First-principles data

CsTlMg2Sb2 (P-3m1)
functional: MACE-MPA-0 (machine-learned potential)
minimum optical phonon frequency ω_min at the Γ point (imaginary modes negative): 36.00 cm-1

ordered PbS₀.₂₅Te₀.₇₅ (R3̄m)
functional: r2SCAN
computed energy band gap: 0.7 eV

Cd₃Zn₃S₂Se₄ (Cm)
functional: MACE-MPA-0 (machine-learned potential)
volume per atom: 26 A^3/atom

La₂CoAlO₆ (R3̄)
functional: PBEsol+SOC
computed direct band gap: 0.748 eV

Ta₇Au₆ (R3̄m)
functional: r2SCAN
volume per atom: 18 A^3/atom

GeSi7 (R-3m), +2.4% biaxial strain in the (0001) plane, other dimensions held
functional: HSE06
average DOS within approximately ±0.2 eV of the Fermi level: 0.385 states/eV per atom
E(ε) − E(0): 13.23 meV per atom
⟨σ∥⟩ (tension positive): 3.769 GPa

BaCd₄GeSi₂ (P4/mmm)
functional: PBEsol
density: 6.500 g cm⁻³
avg. NN distance rNN: 2.754 Å
unit-cell edge length a: 4.685 Å
lattice constant c: 8.330 Å
mean distance d_avg of the 4 nearest atoms from the Cd site: 2.777 Å

Mn₅Fe₂Co₃ (P4/mmm), +2% equibiaxial strain in (100), other strain components zero
functional: PBEsol
spin polarisation in the vicinity of the Fermi level: 78.85 %
maximum spin magnetic moment on a single atom: 2.720 μB
E(ε) − E(0): 13.18 meV per atom
⟨σ∥⟩ (tension positive): 9.115 GPa

Sc₂FeGa₄Sn₂ (I4/mmm), biaxial ε∥ = +1.5%, (001) plane
functional: OFR2
average DOS within approximately ±0.2 eV of the Fermi level: 0.262 states/eV per atom

NiAuAgSn₂ (P3m1), constrained to the PdAuAgSn₂ lattice
functional: HSE06
average DOS within approximately ±0.2 eV of the Fermi level: 0.267 states/eV per atom

Nb3Co2Mo2 (R-3m)
functional: PBEsol
remark: without LO-TO splitting
highest optical phonon frequency at Γ: 256 cm-1

Sn₂Sb₂O₇ (C2/m)
functional: HSE06
computed energy band gap: 0.0 eV

ScInGaAlAs₄ (Pm), at p = 2 GPa
functional: r2SCAN
unit-cell edge length a: 7.228 Å
b: 4.094 Å
lattice constant c: 7.231 Å
density: 4.644 g cm⁻³
avg. NN distance rNN: 2.488 Å
minimum first-shell coordination distance d_min of Ga: 2.445 Å

RbAlS₂ (C2/c)
functional: PET-OMat-S+D3(BJ) (machine-learned potential)
remark: without LO-TO splitting
highest optical phonon frequency at Γ: 524 cm-1

ZrCu₄Cd (F4̄3m)
functional: PET-OMat-S (machine-learned potential)
arithmetic mean of the Voigt and Reuss shear moduli: 54.60 GPa
Hill-averaged Young's modulus: 141.9 GPa
elastic modulus C11: 172.2 GPa
elastic modulus C12: 90.85 GPa
elastic modulus C44: 66.53 GPa
Poisson's ratio (Voigt–Reuss–Hill average): 0.299

CaMnTeSO₈ (P3m1)
functional: PBEsol
electron effective mass: 0.58 m0

boron triiodide (P6₃/m)
functional: HSE06+BSE
EB of the lowest-lying direct exciton: 2.209 eV
excitation energy of the lowest-lying bright excitonic state: 2.952 eV

Ba2ZrSnO6 (P4/mmm)
functional: PBEsol
electron effective mass: 0.31 m0

Ba3Sr2CaO6 (C2)
functional: r2SCAN
remark: doubtful
electron effective mass: 0.54 m0

CoCu₆ (R3̄)
functional: PBEsol+DMFT
largest long-lived d-shell local moment in the paramagnetic state: 1.120 μB
largest instantaneous d-shell magnetic moment: 1.636 μB
mass enhancement m*/m: 2.950

C₂₀H₁₀N₂ (P1̄), at p = 4.5 GPa
functional: r²SCAN+D3(BJ)
unit-cell edge length a: 3.479 Å
b: 11.90 Å
lattice constant c: 12.93 Å
density: 1.736 g cm⁻³
avg. NN distance rNN: 1.168 Å
minimum first-shell coordination distance d_min of H: 1.075 Å
experiment: C20H10N2 (P-1): a = 3.79, b = 12.861, c = 13.503 Å (100 K, X-ray diffraction, on the paper's own axes)

MgZrCd (P4/nmm)
functional: r2SCAN
volume per atom: 22 A^3/atom

α-mercury sulfide, at p = 0.5 GPa
functional: TPSS
computed direct band gap: 1.659 eV
experiment: HgS (P3121) at ambient pressure: band gap 2.1 eV (red form)

Y₂Pt₅P₂ (P4/mmm)
functional: PBEsol
elastic modulus C44: 45.87 GPa
Poisson's ratio (Voigt–Reuss–Hill average): 0.380
longitudinal sound velocity vl (polycrystalline): 4.165 km/s
polycrystalline shear wave velocity: 1.830 km/s
ΘD (elastic): 241.2 K

Ca2HfFeO6 (Fm-3m), on the lattice of Ba2HfFeO6
functional: PBEsol
avg. NN distance rNN: 2.105 Å
mean distance d_avg of the 12 nearest atoms from the Ca site: 2.815 Å

AlCoF₆ (R3̄)
functional: PET-OMat-S (machine-learned potential)
arithmetic mean of the Voigt and Reuss shear moduli: 39.45 GPa
Hill-averaged Young's modulus: 85.53 GPa
elastic modulus C11: 80.79 GPa
elastic modulus C12: -18.43 GPa
elastic modulus C13: 26.95 GPa
elastic modulus C33: 105.6 GPa

NaBiS2 (R3m)
functional: HSE06
ΔHf: -0.7 eV per atom

NbSiC₂ (R3m)
functional: vdW-DF-cx
volume per atom: 12 A^3/atom

TaCo₃B₂ (P6/mmm)
functional: PBEsol
average DOS within approximately ±0.2 eV of the Fermi level: 0.495 states/eV per atom
arithmetic mean of the Voigt and Reuss shear moduli: 177.3 GPa
Hill-averaged Young's modulus: 445.9 GPa
elastic modulus C11: 531.3 GPa
elastic modulus C12: 144.5 GPa
elastic modulus C13: 233.6 GPa

V₂Rh₃ (Immm)
functional: PBEsol
ΔHf: -0.3 eV per atom

Hf₆Sb₂As (P6̄2m)
functional: optB88-vdW
remark: doubtful: it includes the strain energy of another functional's geometry
ΔHf: -0.5 eV per atom

ZrNi2Si (P63/mmc)
functional: PBEsol+DMFT
computed energy band gap: 0.0 eV